First-principles data

MnS2 (manganese disulfide) (R-3m) / r2SCAN+rVV10 / mean atomic volume: 20 A^3/atom; vs measured: MnS2 (Pa-3): volume 18.76 Å³/atom (diffraction)
V2BO4 (Imm2) / PBE / mean atomic volume: 8 A^3/atom
LaMoO3 (Pnma) / r2SCAN+U+rVV10 / mean atomic volume: 13 A^3/atom
HoRu2Ge2 (I4/mmm) / r2SCAN / mean atomic volume: 17 A^3/atom
K2LiRhCl6 (P-3m1) / r2SCAN+rVV10 / mean atomic volume: 24 A^3/atom
GdPt3 (P63/mmc) / r2SCAN / mean atomic volume: 18 A^3/atom; vs measured: GdPt3 (Pm-3m): volume 17.12 Å³/atom (diffraction)
Cs3MnCl5 (I4/mcm) / PBE / mean atomic volume: 37 A^3/atom
SbSF (Cmc21) / r2SCAN+D4 / mean atomic volume: 21 A^3/atom
Cs2LiLaBi2 (P-4m2) / r2SCAN / mean atomic volume: 44 A^3/atom
KCu3PtO6 (R-3m) / r2SCAN / mean atomic volume: 17 A^3/atom
SmTl (Pm-3m) / PBE / mean atomic volume: 29 A^3/atom; vs measured: volume 28.09 Å³/atom (diffraction)
NaMnCl3 (sodium manganese trichloride) (I-4) / r2SCAN+U / mean atomic volume: 28 A^3/atom; vs measured: NaMnCl3 (R-3): volume 23.36 Å³/atom (diffraction)
AlSeBr (P3m1) / r2SCAN+D4 / mean atomic volume: 28 A^3/atom
LiMgPtSb (F-43m) / r2SCAN / mean atomic volume: 17 A^3/atom
NaMnF4 (I41md) / r2SCAN / mean atomic volume: 13 A^3/atom; vs measured: NaMnF4 (P21/c): volume 12.78 Å³/atom (diffraction)
Ti6TlPbN (P3m1) / LDA / mean atomic volume: 16 A^3/atom
TlAg3S2 (P-3m1) / HSEsol / mean atomic volume: 25 A^3/atom; vs measured: TlAg3S2 (Pbcn): volume 21.01 Å³/atom (diffraction)
Co2Ni3Zn5 (P4/mmm) / r2SCAN / mean atomic volume: 12 A^3/atom
KSrRuO4 (P4/nmm) / r2SCAN / mean atomic volume: 14 A^3/atom
Hf3Se2S4 (C2/m) / r2SCAN+rVV10 / mean atomic volume: 23 A^3/atom
CuCoF6 (P312) / HSE06 / mean atomic volume: 11 A^3/atom
CsPS3 (C2221) / r2SCAN+rVV10 / mean atomic volume: 28 A^3/atom
RbCu2H3 (Cmcm) / r2SCAN / mean atomic volume: 16 A^3/atom
RbOsF6 (R-3) / r2SCAN / mean atomic volume: 16 A^3/atom